DFT results

[DFT-PBEsol] NaBeSb in P63/mmc, under biaxial strain of -1.6% in the (0001) plane: lattice constant a = 4.074 angstrom, unit-cell edge length c = 9.240 angstrom, ρ = 3.844 g/cm3, avg. NN distance r_NN = 2.667 angstrom, d_min(Na–first shell) = 3.297 angstrom, largest Na–ligand distance in the first coordination shell = 3.297 angstrom; vs measured: unstrained NaBeSb (Ni2In type, P63/mmc): density 3.71 g/cm³ (directly measured density); unstrained NaBeSb (P63/mmc): a = 4.144, c = 9.32 Å (single crystal, powder and single-crystal diffraction)
[DFT-r2SCAN] CeCdCuO4 in I4mm: ΔH_f = -2.04 eV per atom
[DFT-PBE] KLi2PS4 in I-42m: mean atomic volume = 21.9 Å^3/atom
[EAM (force field)] Fe2CoPt5 in P4/mmm: elastic modulus C44 = 96.93 GPa
[DFT-PBE] CsLaS2 in R-3m, sheared by +3% between the [0001] and [1-100] axes: total energy per atom referenced to zero strain = 1.764 meV per atom, σ_shear = 0.583 GPa
[DFT-PBE] GeSi11 in P-4m2: mean atomic volume = 20.7 Å^3/atom
[DFT-PBEsol] Mg2HfSiO6 in R3: ρ = 5.853 g/cm3, avg. NN distance r_NN = 1.879 angstrom, lattice constant a = 5.058 angstrom, unit-cell edge length c = 13.49 angstrom, avg. NN distance at the Hf site (6 neighbors) = 2.088 angstrom
[DFT-r2SCAN] Ti2GeSi3 in C222, +1.5% [001] uniaxial strain: largest Ti–ligand distance in the first coordination shell = 2.812 angstrom, average lateral strain = -0.236 %
[DFT-PBE] Li2ZnCdP2 in P-4m2, +2% strain along the [100] axis, no transverse cell relaxation: total energy per atom referenced to zero strain = 2.321 meV per atom, σ (uniaxial, tension positive) = 2.188 GPa
[revPBE] Cu2InGaO4 in P-3m1: calculated band-gap energy = 0.34 eV
[DFT-r2SCAN] TaW3Mo2 in Amm2: density of states within about 0.2 eV of the Fermi energy = 0.400 states/eV per atom
[DFT-r2SCAN] BaYCu2O5 in P4/mmm, -0.75% biaxial strain in the (001) plane (remark: doubtful): total energy per atom referenced to zero strain = 1.747 meV per atom
[SCAN] jadeite (NaAlSi2O6): calculated band-gap energy = 6.06 eV
[DFT-r2SCAN] HfSnS3O in Cm, +3.6% [010] uniaxial strain: mean atomic volume = 21.3 Å^3/atom
[PET-OMat-S (machine-learned potential)] olivine lithium iron phosphate, under biaxial strain of +1% in the (001) plane: total energy per atom referenced to zero strain = 1.217 meV per atom, average in-plane normal stress (+ tensile, − compressive) = 1.733 GPa
[DFT-PBE] CaPd2As2 in I4/mmm: ΔH_f = -0.73 eV per atom